First-principles data

DFT-PBEsol gives B2 FeCo a crystallographic density Dx of 8.581 g cm⁻³, a nearest-neighbor distance averaged over all atoms of 2.434 angstrom, a lattice constant a of 2.811 angstrom and a mean distance between the iron site and the 8 closest atoms of 2.434 angstrom. Measurements on FeCo (Pm-3m) find a density of 8.23 g/cm³ (wairauite, calculated from X-ray cell) and a = 2.85 Å (B2, 298 K).

DFT-PBEsol predicts that ZnNi4Zr (F-43m) (ε_biax = -0.8% in the (110) plane) has a crystallographic density Dx of 8.787 g cm⁻³, a nearest-neighbor distance averaged over all atoms of 2.470 angstrom, a minimum first-shell distance around Ni of 2.331 angstrom, a largest Ni–ligand distance in the first coordination shell of 2.395 angstrom and a lattice strain Δd/d0 of the (110) planes of 0.707 %.

DFT-PBEsol predicts that CaF2 (P42/mnm) (external pressure of 2.5 GPa) has a crystallographic density Dx of 2.838 g cm⁻³, a nearest-neighbor distance averaged over all atoms of 2.214 angstrom and a shortest Ca nearest-neighbor distance of 2.214 angstrom. Experiment gives CaF2 (CaF2 type, Fm-3m) at ambient pressure a density of 3.18 g/cm³.

DFT-PBE gives GaAl2P2As (Cm) a crystallographic density Dx of 3.317 g cm⁻³, a nearest-neighbor distance averaged over all atoms of 2.400 angstrom, a lattice constant a of 14.64 angstrom, a b of 3.938 angstrom, a c lattice constant of 9.406 angstrom and an angle β between the conventional lattice vectors a and c of 105.8 °.

DFT-PBEsol predicts that ScAsO4 (I-4) has a crystallographic density Dx of 2.243 g cm⁻³, a nearest-neighbor distance averaged over all atoms of 1.740 angstrom, a lattice constant a of 5.726 angstrom and a c lattice constant of 8.302 angstrom.

DFT-r2SCAN gives Sc2InB2N5 (Immm) a crystallographic density Dx of 4.903 g cm⁻³, a nearest-neighbor distance averaged over all atoms of 1.909 angstrom, a lattice constant a of 2.880 angstrom, a b of 4.561 angstrom, a c lattice constant of 15.29 angstrom and a mean distance between the boron site and the 6 closest atoms of 2.108 angstrom.

DFT-PBEsol gives AuCu3-type Ga3Sc a crystallographic density Dx of 6.345 g cm⁻³, a nearest-neighbor distance averaged over all atoms of 2.865 angstrom, a lattice constant a of 4.052 angstrom and a mean distance between the gallium site and the 12 closest atoms of 2.865 angstrom. In experiments on Ga3Sc (Pm-3m), a = 4.092 Å (cubic AuCu3-type, powder X-ray diffraction).

r2SCAN+rVV10 gives GeO (Cmce) a crystallographic density Dx of 5.037 g cm⁻³, a nearest-neighbor distance averaged over all atoms of 1.933 angstrom, a lattice constant a of 4.445 angstrom, a b of 4.736 angstrom, a c lattice constant of 11.10 angstrom and a mean distance between the germanium site and the 4 closest atoms of 2.143 angstrom.

DFT-PBE predicts that Cu3Au-type Ag3Au has a crystallographic density Dx of 12.15 g cm⁻³, a nearest-neighbor distance averaged over all atoms of 2.930 angstrom, a lattice constant a of 4.144 angstrom and a mean distance between the silver site and the 12 closest atoms of 2.930 angstrom.

DFT-PBE gives SnRh2Mg (Fm-3m) a crystallographic density Dx of 9.077 g cm⁻³, a nearest-neighbor distance averaged over all atoms of 2.747 angstrom, a lattice constant a of 6.343 angstrom and a mean distance between the rhodium site and the 8 closest atoms of 2.747 angstrom.

DFT-PBE gives Ru2PbCaO6 (I-42m) a crystallographic density Dx of 7.443 g cm⁻³, a nearest-neighbor distance averaged over all atoms of 2.102 angstrom, a lattice constant a of 5.506 angstrom, a c lattice constant of 8.028 angstrom and a mean distance between the calcium site and the 12 closest atoms of 2.792 angstrom.

DFT (LDA) gives WSi2 (P6/mmm) a crystallographic density Dx of 9.835 g cm⁻³, a nearest-neighbor distance averaged over all atoms of 2.499 angstrom, a lattice constant a of 4.276 angstrom, a c lattice constant of 2.559 angstrom and a mean distance between the silicon site and the 8 closest atoms of 2.608 angstrom. In experiments on WSi2 (I4/mmm), the density is 9.9 g/cm³ (300 K).

DFT (LDA) gives CuGeAs (F-43m) a crystallographic density Dx of 6.957 g cm⁻³, a nearest-neighbor distance averaged over all atoms of 2.539 angstrom, a lattice constant a of 5.863 angstrom and a mean distance between the copper site and the 8 closest atoms of 2.539 angstrom.

DFT-PBE predicts that Nb4Ta3N7 (I4mm) has a crystallographic density Dx of 11.10 g cm⁻³, a nearest-neighbor distance averaged over all atoms of 2.190 angstrom, a lattice constant a of 3.109 angstrom and a c lattice constant of 31.34 angstrom.

DFT-PBEsol gives cubic BaTiO3 (Pm-3m) (-0.75% biaxial strain in the (110) plane) a crystallographic density Dx of 6.188 g cm⁻³, a nearest-neighbor distance averaged over all atoms of 2.146 angstrom, a minimum first-shell distance around Ti of 1.977 angstrom, a largest Ti–ligand distance in the first coordination shell of 1.989 angstrom and a lattice strain Δd/d0 of the (110) planes of 0.442 %. In the lab, unstrained BaTiO3 (cubic perovskite, Pm-3m) shows a density of 6 g/cm³ (approximate).

DFT-PBEsol gives In2ZnTe4 (Fd-3m) a crystallographic density Dx of 6.252 g cm⁻³, a nearest-neighbor distance averaged over all atoms of 2.750 angstrom, a lattice constant a of 11.96 angstrom and a mean distance between the tellurium site and the 4 closest atoms of 2.876 angstrom. As measured, In2ZnTe4 (defect chalcopyrite, I-4) has a density of 5.83 g/cm³.

DFT-PBE gives CdPb4Se3Te2 (Cm) a crystallographic density Dx of 7.760 g cm⁻³, a nearest-neighbor distance averaged over all atoms of 3.079 angstrom, a lattice constant a of 7.651 angstrom, a b of 4.437 angstrom, a c lattice constant of 18.24 angstrom and an angle β between the conventional lattice vectors a and c of 97.89 °.

DFT-PBEsol gives WS3 (P4/nmm) a crystallographic density Dx of 3.981 g cm⁻³, a nearest-neighbor distance averaged over all atoms of 2.210 angstrom, a lattice constant a of 6.292 angstrom, a c lattice constant of 5.900 angstrom and a shortest W nearest-neighbor distance of 2.118 angstrom.

DFT-PBEsol predicts that ceria (CeO2) (Fm-3m) (ε_biax = -0.5% in the (001) plane) has a crystallographic density Dx of 7.320 g cm⁻³, a nearest-neighbor distance averaged over all atoms of 2.332 angstrom, a minimum first-shell distance around O of 2.332 angstrom, a largest O–ligand distance in the first coordination shell of 2.332 angstrom and a lattice strain Δd/d0 of the (001) planes of 0.312 %. When unstrained CeO2 (fcc, Fm-3m) is measured, the density is 7.2 g/cm³.

DFT-PBEsol gives GaScInN3 (Imm2) a crystallographic density Dx of 6.744 g cm⁻³, a nearest-neighbor distance averaged over all atoms of 2.161 angstrom, a lattice constant a of 3.145 angstrom, a b of 4.546 angstrom, a c lattice constant of 9.351 angstrom and a mean distance between the gallium site and the 6 closest atoms of 2.185 angstrom.

DFT-PBEsol predicts that D022 Ni3V (I4/mmm) has a crystallographic density Dx of 8.756 g cm⁻³, a nearest-neighbor distance averaged over all atoms of 2.460 angstrom, a lattice constant a of 3.480 angstrom, a c lattice constant of 7.112 angstrom and a mean distance between the nickel site and the 12 closest atoms of 2.479 angstrom. Experimentally, Ni3V (I4/mmm) has a = 3.542, c = 7.173 Å (D022).

DFT-PBE predicts that TaBiO4 (I41/amd) has a crystallographic density Dx of 7.770 g cm⁻³, a nearest-neighbor distance averaged over all atoms of 1.953 angstrom, a lattice constant a of 7.529 angstrom, a c lattice constant of 6.844 angstrom and a shortest Bi nearest-neighbor distance of 2.392 angstrom. In the lab, TaBiO4 (phase not stated) shows a density of 9.149 g/cm³ (from XRD lattice parameters).

DFT-r2SCAN predicts that PbGe (F-43m) has a crystallographic density Dx of 7.280 g cm⁻³, a nearest-neighbor distance averaged over all atoms of 2.747 angstrom, a lattice constant a of 6.344 angstrom and a mean distance between the lead site and the 4 closest atoms of 2.747 angstrom.

DFT-PBEsol predicts that NiB (Pnma) has a crystallographic density Dx of 7.337 g cm⁻³, a nearest-neighbor distance averaged over all atoms of 1.946 angstrom, a lattice constant a of 5.421 angstrom, a b of 2.960 angstrom, a c lattice constant of 3.922 angstrom and a mean distance between the nickel site and the 7 closest atoms of 2.135 angstrom. As measured, NiB (Cmcm) has a density of 7.195 g/cm³ (X-ray).

DFT-PBE gives Si3CO8 (C2) a crystallographic density Dx of 2.534 g cm⁻³, a nearest-neighbor distance averaged over all atoms of 1.529 angstrom, a lattice constant a of 6.665 angstrom, a b of 6.660 angstrom, a c lattice constant of 6.622 angstrom and an angle β between the conventional lattice vectors a and c of 90.29 °.

DFT-PBEsol gives GaWMg14 (Amm2) a crystallographic density Dx of 2.992 g cm⁻³, a nearest-neighbor distance averaged over all atoms of 2.985 angstrom, a lattice constant a of 10.05 angstrom, a b of 6.089 angstrom, a c lattice constant of 10.77 angstrom and a mean distance between the tungsten site and the 12 closest atoms of 3.010 angstrom.

DFT-PBEsol predicts that B2 ZnAg has a crystallographic density Dx of 9.498 g cm⁻³, a nearest-neighbor distance averaged over all atoms of 2.700 angstrom, a lattice constant a of 3.117 angstrom and a mean distance between the silver site and the 8 closest atoms of 2.700 angstrom. Measurements on it find a = 3.156 Å (CsCl type).

DFT-PBEsol predicts that CaSrAsI (Pmm2) has a crystallographic density Dx of 3.175 g cm⁻³, a nearest-neighbor distance averaged over all atoms of 2.912 angstrom, a lattice constant a of 4.825 angstrom, a b of 4.903 angstrom, a c lattice constant of 7.286 angstrom and a mean distance between the arsenic site and the 4 closest atoms of 2.840 angstrom.

DFT-PBEsol gives B2 AlRh (Pm-3m) a crystallographic density Dx of 8.210 g cm⁻³, a nearest-neighbor distance averaged over all atoms of 2.574 angstrom, a lattice constant a of 2.973 angstrom and a mean distance between the rhodium site and the 8 closest atoms of 2.574 angstrom. As measured, it has a density of 8.1 g/cm³ (X-ray) and a = 2.981 Å (B2).

DFT-r2SCAN predicts that Pb2HfSr3O9 (Cmmm) has a crystallographic density Dx of 7.510 g cm⁻³, a nearest-neighbor distance averaged over all atoms of 2.215 angstrom, a lattice constant a of 5.919 angstrom, a b of 17.86 angstrom, a c lattice constant of 4.181 angstrom and a mean distance between the lead site and the 6 closest atoms of 2.123 angstrom.

DFT-PBEsol gives PbKAs (P42/mmc) a crystallographic density Dx of 5.151 g cm⁻³, a nearest-neighbor distance averaged over all atoms of 2.963 angstrom, a lattice constant a of 5.687 angstrom, a c lattice constant of 6.404 angstrom and a mean distance between the potassium site and the 2 closest atoms of 2.843 angstrom.

DFT (LDA) gives SnAg3 (P-6m2) a crystallographic density Dx of 10.16 g cm⁻³, a lattice constant a of 3.002 angstrom, a c lattice constant of 9.262 angstrom and a mean distance between the silver site and the 12 closest atoms of 2.932 angstrom. When SnAg3 (Cu3Ti type (oP8), Pmmn) is measured, the density is 9.93 g/cm³.